First-principles data

Crystal  Symmetry  Case  Functional  Total magnetic moment per atom [μB per atom]  measured
L12 FeNi<sub>3</sub>  Pm-3m, no. 221  -  SCAN  1.33  saturation moment per atom 1.22 μB (single crystal, 300 K, atomically ordered, volume magnetization)
rhombohedral CuFe  R-3m, no. 166  (11-20) facet, 7.4 Å thick layer  GGA-PBEsol  1.33  -
trigonal FeCoNi  P3m1, no. 156  -  GGA-PBE  1.57  Fe0.3333Co0.3333Ni0.3333 (alloy, Fm-3m): saturation moment per atom 1.7 μB (5 K, SQUID magnetometry)
Ni<sub>3</sub>Ga  -  (111) thin film, approx. thickness 8 Å, Al instead of the outermost Ga  GGA-PBEsol  0.19  -
tetragonal Co<sub>2</sub>NiCu  I4/mmm, no. 139  (100) facet, 3.4 Å thick layer  GGA-PBE  1.07  -
cubic TiCo  Pm-3m, no. 221  (110) facet, 16.6 Å thick layer  DFT-LDA  0.00  -
hexagonal RhCo  P-6m2, no. 187  (11-20) facet, 7.9 Å thick layer  DFT-LDA  1.18  -
cubic Eu<sub>4</sub>Se<sub>3</sub>S  Pm-3m, no. 221  -  PW91  3.48  -
tetragonal FeCo<sub>2</sub>Ni  P4/mmm, no. 123  -  WC  1.57  -
trigonal MnZnTe<sub>2</sub>  P-3m1, no. 164  -  DFT-LDA  1.16  -
orthorhombic CrGaS<sub>2</sub>Br<sub>2</sub>  Pmm2, no. 25  -  LDA+U  0.50  -
trigonal CoIr<sub>2</sub>  P-3m1, no. 164  (0001) facet, 19.1 Å thick layer  RPBE  0.59  -
trigonal TiCrS<sub>2</sub>  P-3m1, no. 164  (10-10) facet, 8.8 Å thick layer  GGA-PBE  0.93  -
rhombohedral TiGaO<sub>3</sub>  R3c, no. 161  -  PBE+U  0.20  -
spinel GeNi<sub>2</sub>O<sub>4</sub>  -  -  GGA-PBE  0.57  -
monoclinic TaMnGe<sub>4</sub>  C2/m, no. 12  (100) facet, 12.4 Å thick layer  GGA-PBEsol  0.27  -